Simulation summary

When the nickel indium sulfide Ni₃In₂S₂ [#166] is calculated with r2SCAN+rVV10, the integrated solar absorptance A_sol of an optically flat surface is 52 %, the −Re(ε)/Im(ε) at a wavelength of 633 nm is 0.00, the reflectivity at 633 nm is 40 %, the daylight transmittance at a film thickness of 10 nm is 36 %, the reflectance difference between polarizations at 633 nm is 10 points and the second-largest principal plasma energy ħω_p as a fraction of the largest is 1.
We ran r2SCAN meta-GGA on the barium gallium germanide BaGa₃Ge [#107] (wavelength: 200, thickness: 10) and found that its lowest plasma energy E_p over electric-field directions is 1.89 eV, its reflectivity at 200 nm is 62 %, its −Re(ε)/Im(ε) at a wavelength of 200 nm is 1.27, its lightness in CIE L*a*b* colour space is 81, its a* (CIE 1976 L*a*b*) is 1 and its b* (yellowness/blueness) is -3.
When Mg₂BaGeSi [#107] is calculated with r2SCAN meta-GGA, the ρ_calc is 3.92 g cm⁻³, the energy relative to competing phases is 3 meV per atom, the energy of cohesion is 3.28 eV per atom and the total DOS at the Fermi energy is 0.16 per eV per atom.
When the rubidium tungsten oxide Rb₄WO₅ [#8] is calculated with r2SCAN meta-GGA, the ρ_calc is 4.50 g cm⁻³, the energy relative to competing phases is 52 meV per atom and the energy of cohesion is 4.54 eV per atom.
We ran Boltzmann equation in PET-MAD, on a structure that the potential relaxed and DFT didn't on SrThN2 [R-3m] (temperature: 300) and found that its average κ_L at 300 K (MLIP, BTE) is 6.58 W/(m·K), its maximum directional lattice thermal conductivity κ_lat at T = 300 K (BTE with MLIP force constants) is 7.58 W/(m·K), its κ_L along the lowest-κ direction at 300 K (MLIP, BTE) is 4.57 W/(m·K), its max-to-min anisotropy ratio of the phonon thermal conductivity at 300 K from BTE calculations with a machine-learned force field is 1.66, its mean lattice contribution to the thermal conductivity at 300 K with all elements monoisotopic (Boltzmann equation, machine-learnt potential) is 6.59 W/(m·K) and its average phonon linewidth-to-frequency ratio at 300 K from the Boltzmann transport equation with a machine-learned interatomic potential is 3.4 %.
When Tl₂SiF₆ [#225] is calculated with r2SCAN+rVV10, the highest Γ-point phonon frequency without LO–TO splitting is 715 cm-1, the phonon frequency ω of the strongest Raman-active mode with 120 < ω < 400 cm⁻¹ is 381 cm-1, the Raman scattering efficiency of the strongest peak in the 120–400 cm⁻¹ range is 3.7 10⁻⁹ per cm and steradian, the total Raman dS/dΩ (non-LO modes, 120–400 cm⁻¹) is 3.7 10⁻⁹ per cm and steradian and the fraction of the full spectrum's integrated Raman intensity due to the strongest line from 120 to 400 cm⁻¹ is 3 %. As measured, it has a highest zone-centre phonon of 690 cm⁻¹ (powder, ATR infrared spectroscopy).
When IO₂F [#9] is calculated with r2SCAN meta-GGA (remark: without LO-TO splitting), the ω_max(Γ) is 885 cm-1.
We ran r2SCAN meta-GGA on Rb2HgF4 [Fd-3m] (remark: without LO-TO splitting) and found that its ω_max(Γ) is 415 cm-1.